With r²SCAN, we obtain for tetragonal MoTi4C4 in #87 a calculated E_gap of 0.00 eV. Calculations on a neutral O vacancy in Mg2MnWO6 in R3 (O-rich) with r²SCAN yield a formation energy of 5.88 eV. With r²SCAN, we obtain for the trigonal InCd2Cu2 (11-20) surface in #164 a surface energy of 0.91 J/m^2. With r2SCAN+rVV10, we obtain for CaSiO3 in P21/c a cell volume per atom of 12.1 A^3/atom. In experiments on CaSiO3 (P-1), the volume is 13.26 Å³/atom (diffraction). Calculations on cubic Cs2TiCl6 (cesium hexachlorotitanate) in #225 with r2SCAN+rVV10 yield a net magnetization of 0.00 μ_B/atom. Calculations on a neutral O vacancy defect (Va_O) in trigonal VMg2O3 in #164 (oxygen-rich environment) with r2SCAN+U yield a formation energy of 6.40 eV. Calculations on the tetragonal Al3Ir2 (110) surface in #139 with r²SCAN yield a vacuum work function of 4.85 eV. With r2SCAN+rVV10, for its lowest face, we obtain for monoclinic Nb2Te3 in #12 a γs of 0.25 J/m^2 and a work function of 4.73 eV. With r²SCAN, we obtain for the rhombohedral NiMn3Zr2 (0001) surface in #166 a surface energy of 2.35 J/m^2. With r2SCAN+U, we obtain for triclinic Co8AlO16P3F4 in #1 a shear modulus G of 51 GPa and an E of 136 GPa. With r2SCAN+U, we obtain for triclinic V5Li9Si2O16 in #2 a largest atomic magnetic moment of 1.51 μB, a net magnetization of 0.00 T and an E(lowest non-FM order) − E(FM) of -47 meV per magnetic atom. With r²SCAN, we obtain for monoclinic Tl2Zr4S in #12 a net magnetization of 0.00 μ_B/atom. Calculations on the rhombohedral Co2Mn3 (10-14) surface in #166 with r²SCAN yield a surface energy of 2.36 J/m^2. Calculations on YPt2Si in Pnma with r²SCAN yield a net magnetization of 0.00 μ_B/atom. With r²SCAN, we obtain for the (0001) surface of BaCu4P2 in R-3m a vacuum work function of 3.99 eV. With r²SCAN, we obtain for orthorhombic RhMg2Ca in #62 a cell volume per atom of 21.8 A^3/atom. Calculations on the (203) surface of FeRh5Ga4 in P4/mmm with r²SCAN yield a surface energy of 2.05 J/m^2. Calculations on tetragonal ordered AgCd0.5Zn0.5 in #123 with r2SCAN+rVV10 yield a cell volume per atom of 16.8 A^3/atom. Calculations on Ca7PbTi8O24 in I-4m2 with HSE yield a cell volume per atom of 11.2 A^3/atom. Calculations on the orthorhombic In3Ag2K (100) surface in #63 with r²SCAN yield a vacuum work function of 2.80 eV. Calculations on tetragonal MgAg2GeTe4 in #121 with r²SCAN yield a density ρ of 5.34 g cm⁻³, an energy relative to competing phases of 15 meV atom⁻¹ and a cohesion energy of 2.87 eV/atom. Calculations on a Na interstitial defect (Na_i) in n = 3 Ruddlesden–Popper Ti3Sr4O10 with r²SCAN yield a relaxation volume of one Na interstitial of 8.3 Å^3 and a Δμ_tot of the cell upon incorporation of a single Na atom of 0.00 μB. With r2SCAN+rVV10, we obtain for the trigonal Sc3As2Se (01-12) surface in #164 a surface energy of 0.86 J/m^2. Calculations on half-Heusler PtScSb with r2SCAN+rVV10 yield a cell volume per atom of 21.1 A^3/atom. Calculations on MnCo5Ga2 in I4/mmm with r²SCAN yield a shear modulus G of 97 GPa and an E of 248 GPa. With r²SCAN, we obtain for orthorhombic Sc5As4Te in #71 an elongation of the crystal's equilibrium form of 1.11, a flatness of the Wulff construction of 1.02, a largest {hkl} Wulff area fraction of 53 %, a weighted surface energy of the Wulff shape of 0.639 J/m^2, a 5 nm particle formation energy of -1.428 eV/atom and an equilibrium morphology sphericity of 0.83. With PET-MAD, on structures that it relaxed and DFT didn't, we obtain for the (013) surface of Ca3Ni4As4 in Immm (remark: on (013), C next to Ca, H to Ni) a MLIP energy of adjacent coadsorbed CH4 fragments (MLIP-relaxed structures) of 0.23 eV. With r²SCAN, we obtain for tetragonal AlCoFe4B2 in #140 a density ρ of 6.78 g cm⁻³, an energy relative to competing phases of 200 meV atom⁻¹, a cohesion energy of 5.04 eV/atom and an electronic density of states at the Fermi level N(EF) of 0.66 per eV per atom. Calculations on the (101) surface of anti-ThCr2Si2-type Ce2BiO2 in I4/mmm with r2SCAN+rVV10 yield a vacuum work function of 3.35 eV. Calculations on orthorhombic ZnY2BaO5 in #62 with r²SCAN yield an incompressibility of 138 GPa. With r2SCAN+rVV10, we obtain for cubic ordered Cd0.75Zn0.25S in #215 a mh* along the lightest direction of 0.92 m0, an effective hole mass mh* along the direction of largest mass of 0.92 m0, an absolute VBM offset between spin channels of 0.00 eV and a separation ΔE between the top valence band and the next lower band at the hole band edge of 0.00 eV. With r²SCAN, we obtain for tetragonal Pd5TiSi in #123 (remark: the magnetic order is undecided) a net magnetization of 0.00 μ_B/atom.